Computed values

Calculations on cubic YCu (Pm-3m, #221) with SevenNet-l3i5 (machine-learned potential) yield a v_L (polycrystal) of 4.102 km s⁻¹, a transverse sound velocity v_t of the polycrystalline aggregate of 1.995 km s⁻¹ and a Debye temperature from elastic wave velocities of 241.7 K. When YCu (Pnma) is measured, the Debye temperature is 260 K (calorimetric, calorimetry 2-80 K).

With GGA-PBEsol, we obtain for tetragonal SnGe2N4 (I-42d, #122) a v_L (polycrystal) of 6.172 km s⁻¹, a transverse sound velocity v_t of the polycrystalline aggregate of 3.393 km s⁻¹ and a Debye temperature from elastic wave velocities of 486.8 K.

Calculations on B2 cesium bromide with GGA-PBEsol yield a v_L (polycrystal) of 2.478 km s⁻¹, a transverse sound velocity v_t of the polycrystalline aggregate of 1.432 km s⁻¹ and a Debye temperature from elastic wave velocities of 140.7 K. Experiment gives it a longitudinal speed of sound of 2.491 km/s (CsCl type, single crystal, 286 K, Hill average of single-crystal constants, ultrasonic pulse), a transverse speed of sound of 1.408 km/s (CsCl type, single crystal, 298 K, Hill average of single-crystal constants, ultrasonic pulse) and a Debye temperature of 144 K (calorimetric, approximate high-temperature limit).

With GGA-PBE, we obtain for rhombohedral Cd2HfZrO6 (R3, #146) a v_L (polycrystal) of 5.118 km s⁻¹, a transverse sound velocity v_t of the polycrystalline aggregate of 2.344 km s⁻¹ and a Debye temperature from elastic wave velocities of 329.3 K.

Calculations on antifluorite potassium selenide (Fm-3m, #225) with GGA-PBE yield a v_L (polycrystal) of 3.487 km s⁻¹, a transverse sound velocity v_t of the polycrystalline aggregate of 1.945 km s⁻¹ and a Debye temperature from elastic wave velocities of 190.4 K.

Calculations on cubic SnPb3SeS3 (Pm-3m, #221) with GGA-PBE (remark: doubtful) yield a v_L (polycrystal) of 3.596 km s⁻¹, a transverse sound velocity v_t of the polycrystalline aggregate of 2.039 km s⁻¹ and a Debye temperature from elastic wave velocities of 224.0 K.

Calculations on AuCu3-type YIn3 (Pm-3m) with PET-MAD-S 1.6 (machine-learned potential) yield a v_L (polycrystal) of 3.486 km s⁻¹, a transverse sound velocity v_t of the polycrystalline aggregate of 1.911 km s⁻¹ and a Debye temperature from elastic wave velocities of 218.3 K.

With GGA-PBEsol, we obtain for hexagonal PdNi (P-6m2, #187) a v_L (polycrystal) of 5.212 km s⁻¹, a transverse sound velocity v_t of the polycrystalline aggregate of 2.446 km s⁻¹ and a Debye temperature from elastic wave velocities of 350.9 K.

Calculations on cubic Ge3As4 (P-43m, #215) with PET-OMAD-S (machine-learned potential) yield a v_L (polycrystal) of 3.715 km s⁻¹, a transverse sound velocity v_t of the polycrystalline aggregate of 2.040 km s⁻¹ and a Debye temperature from elastic wave velocities of 239.3 K.

With PET-MAD-S 1.6 (machine-learned potential), we obtain for InGa2Al3PN5 (Cm) a v_L (polycrystal) of 7.627 km s⁻¹, a transverse sound velocity v_t of the polycrystalline aggregate of 4.298 km s⁻¹ and a Debye temperature from elastic wave velocities of 606.5 K.

Calculations on α-calcium with GGA-PBE (remark: doubtful: differences from other cells or methods may come from unequal k-meshes, smearings or other settings) yield a v_L (polycrystal) of 4.262 km s⁻¹, a transverse sound velocity v_t of the polycrystalline aggregate of 2.287 km s⁻¹ and a Debye temperature from elastic wave velocities of 218.4 K. In experiments on it, the longitudinal speed of sound is 4180 m/s (α (Cu type, fcc)), the transverse speed of sound is 2210 m/s (fcc (A1), 348 K) and the Debye temperature is 230 K (fcc).

With GGA-PBE, we obtain for CuAg3I4 (P-43m) a v_L (polycrystal) of 2.683 km s⁻¹, a transverse sound velocity v_t of the polycrystalline aggregate of 1.187 km s⁻¹ and a Debye temperature from elastic wave velocities of 121.8 K.

Calculations on cubic ordered CsBr0.75Cl0.25 (Im-3m, #229) with GGA-PBEsol yield a v_L (polycrystal) of 2.560 km s⁻¹, a transverse sound velocity v_t of the polycrystalline aggregate of 1.476 km s⁻¹ and a Debye temperature from elastic wave velocities of 146.1 K.

With r²SCAN, we obtain for cubic ordered CoAl0.25Ga0.75 (Im-3m, #229) a v_L (polycrystal) of 6.230 km s⁻¹, a transverse sound velocity v_t of the polycrystalline aggregate of 3.377 km s⁻¹ and a Debye temperature from elastic wave velocities of 497.9 K.

Calculations on cubic cesium lead trifluoride (Pm-3m, #221) with GGA-PBE yield a v_L (polycrystal) of 3.265 km s⁻¹, a transverse sound velocity v_t of the polycrystalline aggregate of 1.671 km s⁻¹ and a Debye temperature from elastic wave velocities of 194.7 K.

Calculations on magnesia with GGA-PBEsol yield a v_L (polycrystal) of 9.579 km s⁻¹, a transverse sound velocity v_t of the polycrystalline aggregate of 6.011 km s⁻¹ and a Debye temperature from elastic wave velocities of 924.5 K. In experiments on it, the longitudinal speed of sound is 9.696 km/s (rock salt, 293 K, Hill average of single-crystal constants, resonance), the transverse speed of sound is 6.046 km/s (rock salt, 298 K, Hill average from single-crystal constants, ultrasonic pulse) and the Debye temperature is 942 K (from elastic constants, from Voigt-Reuss-Hill speeds of measured elastic constants).

With GGA-PBEsol, we obtain for rhombohedral Cd2HfTiO6 (R3, #146) a v_L (polycrystal) of 6.038 km s⁻¹, a transverse sound velocity v_t of the polycrystalline aggregate of 3.134 km s⁻¹ and a Debye temperature from elastic wave velocities of 457.7 K.

With SevenNet-l3i5 (machine-learned potential), we obtain for rock-salt hafnium mononitride a v_L (polycrystal) of 5.517 km s⁻¹, a transverse sound velocity v_t of the polycrystalline aggregate of 2.935 km s⁻¹ and a Debye temperature from elastic wave velocities of 430.4 K. In experiments on it, the Debye temperature is 421 K (B1, calorimetric, computed per mole of metal atoms, not per mole of all atoms, low-temperature specific heat).

Calculations on RbAsO3 (Pm-3m) with MACE-MPA-0 (machine-learned potential) yield a v_L (polycrystal) of 6.169 km s⁻¹, a transverse sound velocity v_t of the polycrystalline aggregate of 3.914 km s⁻¹ and a Debye temperature from elastic wave velocities of 558.0 K.

Calculations on cubic ordered AlAs0.25P0.75 (P-43m, #215) with GFN1-xTB (tight binding) yield a v_L (polycrystal) of 6.629 km s⁻¹, a transverse sound velocity v_t of the polycrystalline aggregate of 3.659 km s⁻¹ and a Debye temperature from elastic wave velocities of 437.1 K.

With GGA-PBE, we obtain for tetragonal MnFeNi2 (P4/mmm, #123) a v_L (polycrystal) of 5.566 km s⁻¹, a transverse sound velocity v_t of the polycrystalline aggregate of 2.972 km s⁻¹ and a Debye temperature from elastic wave velocities of 433.6 K.

Calculations on orthorhombic CdScInSe4 (P222, #16) with GGA-PBE yield a v_L (polycrystal) of 3.008 km s⁻¹, a transverse sound velocity v_t of the polycrystalline aggregate of 1.561 km s⁻¹ and a Debye temperature from elastic wave velocities of 166.6 K.

Calculations on monoclinic Al4PAsSb2 (Cm, #8) with GGA-PBEsol yield a v_L (polycrystal) of 5.377 km s⁻¹, a transverse sound velocity v_t of the polycrystalline aggregate of 3.009 km s⁻¹ and a Debye temperature from elastic wave velocities of 339.6 K.

With PBE+D3(BJ), we obtain for Sn4As3P (Pm-3m) a v_L (polycrystal) of 4.391 km s⁻¹, a transverse sound velocity v_t of the polycrystalline aggregate of 2.481 km s⁻¹ and a Debye temperature from elastic wave velocities of 287.6 K.

Calculations on hawleyite (cadmium(II) sulfide) with GGA-PBE yield a v_L (polycrystal) of 4.096 km s⁻¹, a transverse sound velocity v_t of the polycrystalline aggregate of 1.946 km s⁻¹ and a Debye temperature from elastic wave velocities of 219.7 K. When CdS (P63mc) is measured, the longitudinal speed of sound is 4.47 km/s and the Debye temperature is 215 K (from elastic constants, low-temperature limit, T = 0). When CdS (hexagonal, point group 6mm, P63mc) is measured, the transverse speed of sound is 1800 m/s (single crystal, shear mode).

Calculations on tetragonal Ti2Ru2IrRhAl2 (I4mm, #107) with GGA-PBEsol yield a v_L (polycrystal) of 6.261 km s⁻¹, a transverse sound velocity v_t of the polycrystalline aggregate of 3.409 km s⁻¹ and a Debye temperature from elastic wave velocities of 472.3 K.

With MACE-MPA-0 (machine-learned potential), we obtain for rock-salt PbSe (Fm-3m) a v_L (polycrystal) of 3.047 km s⁻¹, a transverse sound velocity v_t of the polycrystalline aggregate of 1.673 km s⁻¹ and a Debye temperature from elastic wave velocities of 178.3 K. In the lab, it shows a longitudinal speed of sound of 3200 m/s (300 K, ultrasonic pulse-echo), a transverse speed of sound of 1750 m/s (300 K, ultrasonic pulse-echo) and a Debye temperature of 141 K (rock-salt).

With GFN1-xTB (tight binding), we obtain for monoclinic Al5GaP3As3 (Cm, #8) a v_L (polycrystal) of 5.812 km s⁻¹, a transverse sound velocity v_t of the polycrystalline aggregate of 3.164 km s⁻¹ and a Debye temperature from elastic wave velocities of 377.0 K.

Calculations on Si6Sn5Ge (P31m) with PET-OMat-S (machine-learned potential) yield a v_L (polycrystal) of 4.924 km s⁻¹, a transverse sound velocity v_t of the polycrystalline aggregate of 2.929 km s⁻¹ and a Debye temperature from elastic wave velocities of 322.5 K.

With r2SCAN+D3(BJ), we obtain for Sr4Se3S (Pm-3m) a v_L (polycrystal) of 4.594 km s⁻¹, a transverse sound velocity v_t of the polycrystalline aggregate of 2.730 km s⁻¹ and a Debye temperature from elastic wave velocities of 290.9 K.

Calculations on zinc-blende Si0.5Ge0.5 with SevenNet-l3i5 (machine-learned potential) yield a v_L (polycrystal) of 5.881 km s⁻¹, a transverse sound velocity v_t of the polycrystalline aggregate of 3.228 km s⁻¹ and a Debye temperature from elastic wave velocities of 383.1 K.

With GGA-PBE, we obtain for rhombohedral In2AlGaS6 (R3, #146) a v_L (polycrystal) of 5.268 km s⁻¹, a transverse sound velocity v_t of the polycrystalline aggregate of 2.586 km s⁻¹ and a Debye temperature from elastic wave velocities of 316.1 K.